1. ordered Si0.625Ge0.375 (space group P-43m, #215), uniaxially strained by -2.25% along [110]: PBE lowest zone-center optical phonon frequency (negative if imaginary) 96.70 cm-1
2. TiCu (space group P6_3/mmc, #194): PBE lowest zone-center optical phonon frequency (negative if imaginary) 122.2 cm-1
3. Mg2Hg3S4Se (space group R3m, #160): SevenNet-0 (machine-learned potential) lowest zone-center optical phonon frequency (negative if imaginary) 20.29 cm-1
4. RuCu3 (space group R-3m): PET-OMat-S (machine-learned potential) lowest zone-center optical phonon frequency (negative if imaginary) 80.19 cm-1
5. half-Heusler TiNiSn (space group F-43m, #216), biaxial ε_∥ = +0.75%, (001) plane: SevenNet-0+D3(BJ) (machine-learned potential) lowest zone-center optical phonon frequency (negative if imaginary) 174.5 cm-1
6. SnGeSi2O8 (space group Pmmm): PBE lowest zone-center optical phonon frequency (negative if imaginary) -35.30 cm-1, average ε_∞ 4.061
7. Fe2CoPt3Ni2 (space group Pmm2, #25): EAM (force field) lowest zone-center optical phonon frequency (negative if imaginary) 83.24 cm-1
8. ordered AlP0.5As0.5 (space group R3m, #160), biaxial ε_∥ = +3%, (0001) plane: PBEsol lowest zone-center optical phonon frequency (negative if imaginary) 87.76 cm-1, average ε_∞ 9.139
9. GaH2F (space group P4/mmm, #123): PBE lowest zone-center optical phonon frequency (negative if imaginary) 93.05 cm-1
10. TiSiC2 (space group R3m): PBEsol lowest zone-center optical phonon frequency (negative if imaginary) 164.8 cm-1, average ε_∞ 13.29, n_∞ (orientational average) 3.645
11. Mg2HgZnO4 (space group P4mm, #99): r2SCAN lowest zone-center optical phonon frequency (negative if imaginary) 47.74 cm-1
12. PdNiGeSi (space group Pm, #6): MACE-MPA-0 (machine-learned potential) lowest zone-center optical phonon frequency (negative if imaginary) 98.26 cm-1
13. GaB5N3P3 (space group Amm2): GFN1-xTB (tight binding) (remark: doubtful: it relaxed to a cell whose proportions differ from the given one's by over 8%) lowest zone-center optical phonon frequency (negative if imaginary) -307.2 cm-1
14. corundum-type Ga2O3: PBEsol lowest zone-center optical phonon frequency (negative if imaginary) 150.8 cm-1, average ε_∞ 4.371, n_∞ (orientational average) 2.091, n_e − n_o -0.030; vs measured: electronic permittivity 3.69 (α, corundum); Ga2O3 (R-3c): refractive index 2.01 (film, 269 nm, at 633 nm, spectroscopic ellipsometry)
15. W2MoN3 (space group P-6m2, #187): PBE lowest zone-center optical phonon frequency (negative if imaginary) 80.38 cm-1
16. monoclinic NaOH, under biaxial strain of +2.25% in the (010) plane, other dimensions fixed: PBEsol lowest zone-center optical phonon frequency (negative if imaginary) -325.9 cm-1, average ε_∞ 2.419, n_∞ (orientational average) 1.555; vs measured: unstrained NaOH (orthorhombic, Cmcm): refractive index 1.457 (at 589 nm, least principal value)